PBEsol gives CdPb2Se4Sn (space group P2/m, No. 10) a volume of 26 Å3/atom.

rSCAN gives C2MoTa (space group P-6m2, No. 187) (1 + 1 superlattice) a volume of 11 Å3/atom.

PET-MAD-S 1.6 (machine-learned potential) predicts that C2GaHf4In (space group R-3m, No. 166) (1 + 1 superlattice) has a volume of 17 Å3/atom.

PET-OMAD-S (machine-learned potential) predicts that C3N6ScY (space group Cm, No. 8) (1 + 1 superlattice) has a volume of 12 Å3/atom.

r²SCAN predicts that AgAu3Cu3In (space group P-6m2, No. 187) (1 + 1 superlattice) has a volume of 16 Å3/atom.

BLYP gives delafossite CuO2Sc (space group R-3m, No. 166) a volume of 13 Å3/atom. As measured, CuO2Sc (R-3m) has a volume of 12.75 Å³/atom (diffraction).

PBEsol predicts that CaP2Rb2Sr (space group P-4m2, No. 115) has a volume of 34 Å3/atom.

PBEsol gives As2Ru3 (space group P-3m1, No. 164) a volume of 15 Å3/atom.